Computed values

HgSbP in P3m1 by r2SCAN+rVV10 -> per-axis rms displacement of Hg atoms from equilibrium at 298 K 0.133 angstrom, per-axis rms displacement of Sb atoms from equilibrium at 298 K 0.113 angstrom, per-axis rms displacement of P atoms from equilibrium at 298 K 0.115 angstrom
GeS in P4/nmm, electron transport by r2SCAN + SOC (remark: The undoped crystal's own electrons and holes change the coefficient by 10 μV/K or more up to 10¹⁹ per cm³ at 900 K, and the second set's often at heavier doping and lower temperature too. Those values hang on the gap, and on giving electrons and holes the same relaxation time. r2SCAN usually makes a gap too narrow. HSE06 gives these bands a gap of 1.13 eV) -> Seebeck coefficient at 900 K and a carrier concentration of 1e+18 cm⁻³ -289 μV K⁻¹, Seebeck coefficient at 900 K and a carrier concentration of 1e+19 cm⁻³ -542 μV K⁻¹, Seebeck coefficient at 900 K and a carrier concentration of 1e+20 cm⁻³ -358 μV K⁻¹, Seebeck coefficient at 900 K and a carrier concentration of 1e+21 cm⁻³ -177 μV K⁻¹
RbLaW₂O₈ in C2/m, p-type carriers by HSE06 + SOC (remark: The holes are so heavy that they may hop rather than move in bands, which the calculation assumes) -> Seebeck coefficient at 900 K and a carrier concentration of 1e+18 cm⁻³ 799 μV K⁻¹, Seebeck coefficient at 900 K and a carrier concentration of 1e+19 cm⁻³ 601 μV K⁻¹, Seebeck coefficient at 900 K and a carrier concentration of 1e+20 cm⁻³ 403 μV K⁻¹, Seebeck coefficient at 900 K and a carrier concentration of 1e+21 cm⁻³ 206 μV K⁻¹
YAg₆F₁₂ in R3̄ by DFT-r2SCAN -> cell volume per atom 15 A^3/atom
SnTe₂Se₆ in C2/m by r2SCAN+rVV10 -> specific heat at constant volume at 298 K 0.256 J/g·K
Li2CuO2 in Immm by DFT-r2SCAN -> net magnetic moment μ 0.0 Bohr magnetons per atom; vs lab value: saturation moment per atom 0.198 μB (single crystal, in a saturating field, 1.45 K, pulsed-field magnetization to 60 T)
AuInSnSe₃ in Cmcm by HSE06 + SOC -> conductivity-to-relaxation-time ratio (undoped, a direction, 300 K) 1.1e-05 ×10¹⁸ per Ω m s, conductivity-to-relaxation-time ratio (undoped, a direction, 600 K) 0.014 ×10¹⁸ per Ω m s, conductivity-to-relaxation-time ratio (undoped, a direction, 900 K) 0.19 ×10¹⁸ per Ω m s, intrinsic electrical conductivity in the b direction divided by the relaxation time at 300 K 1.6e-05 ×10¹⁸ per Ω m s, intrinsic electrical conductivity in the b direction divided by the relaxation time at 600 K 0.019 ×10¹⁸ per Ω m s, intrinsic electrical conductivity in the b direction divided by the relaxation time at 900 K 0.26 ×10¹⁸ per Ω m s
Sc3Si5 in Fdd2 by DFT-r2SCAN -> unscreened plasma energy ħω_pl 3.2 eV, Fermi-surface rms of the electron group velocity 0.45 ×10⁶ m/s, total DOS at the Fermi level (both spins) 0.34 per eV per atom, electron–phonon coupling constant λ 0.36, transport e-ph coupling strength (λtr) 0.36, phonon energy ħω where cumulative λtr(ω) reaches λtr/2 25 meV
ZnInGaTe2Se2 in P1, holes by r2SCAN + SOC -> Seebeck coefficient at 300 K and a carrier concentration of 1e+18 cm⁻³ 453 μV K⁻¹, Seebeck coefficient at 300 K and a carrier concentration of 1e+19 cm⁻³ 266 μV K⁻¹, Seebeck coefficient at 300 K and a carrier concentration of 1e+20 cm⁻³ 127 μV K⁻¹, Seebeck coefficient at 300 K and a carrier concentration of 1e+21 cm⁻³ 51 μV K⁻¹
Cu₂InBS₄ in I4̄ by DFT-r2SCAN -> energy above the convex hull 27 meV per atom, atomisation energy per atom 4.04 eV/atom, ρ 4.53 g/cm3
type-II clathrate Si in Fd3̄m by DFT-r2SCAN -> ωLO,max 477 cm-1; vs lab value: Si (diamond, Fd-3m): zone-centre LO phonon 15.53 THz, or 518 cm⁻¹
SrIn in Fdd2 by HSE06 + SOC -> S_undoped(300 K) with DOS scattering -31 μV K⁻¹, S_undoped(600 K) with DOS scattering -57 μV K⁻¹, S_undoped(900 K) with DOS scattering -64 μV K⁻¹